DFT results

Calculations on tetragonal Pt2Rh5 [I4/mmm] with PET-OMat-S (machine-learned potential) yield a B_0 of 245 GPa.

Calculations on rhombohedral Bi4La8SbTe3 [R-3m] with r2SCAN meta-GGA yield a density of electronic states g(E) within roughly 0.4 eV on either side of the Fermi level of 0.422 states/eV per atom.

Calculations on a neutral vacant Ag site in orthorhombic Cu4AgTi3 [Pmm2] (32-atom supercell) with r2SCAN+SOC yield a density of electronic states g(E) within roughly 0.4 eV on either side of the Fermi level of 0.797 states/eV per atom.

Calculations on a neutral Hf-on-Al antisite in Hf4AlGe7 [C2] (48-atom cell, from the pure elements) with DFT (PBEsol) yield an E_f of 1.38 eV.

With MACE-MPA-0 (machine-learned potential), we obtain for a neutral vacant Ga site (site 6 of 6) in monoclinic Al2Ga6N5P3 [Pm] (32-atom simulation cell, with respect to the elemental phases) an E_f of 2.16 eV.

With vdW-DF-cx, we obtain for a film, in (110) orientation, of ZnNi2Mo (~7 Å thick) a computed energy band gap of 0.00 eV.

Calculations on Pd3S2 [R32] with r2SCAN+SOC yield a density of electronic states g(E) within roughly 0.2 eV on either side of the Fermi level of 0.363 states/eV per atom.

Calculations on a (100)-oriented CuAl2-type FeGe2 surface (t_film = 8.7 Å) with PET-OMat-S (machine-learned potential) yield an E_surf of 1.17 J m-2.

Calculations on a neutral vacant Ba site (site 3 of 3) in orthorhombic Ba4SeTe3 [Pmmm] (32-atom simulation cell, with respect to the elemental phases) with DFT-LDA (remark: doubtful: it includes the strain energy of another functional's geometry) yield an E_f of 6.40 eV.

With DFT (PBEsol), we obtain for monoclinic V2O3 [C2/m] a cell volume per atom of 9.2 Å^3/atom. When V2O3 (R-3c) is measured, the volume is 9.86 Å³/atom (diffraction).

Calculations on Mn2IrAl [F-43m] with r2SCAN meta-GGA (remark: doubtful) yield a spin polarization around the Fermi energy of 16.35 %.

With DFT (PBEsol), we obtain for SnPb2CdTe4 [P2/m] a B_0 of 48 GPa.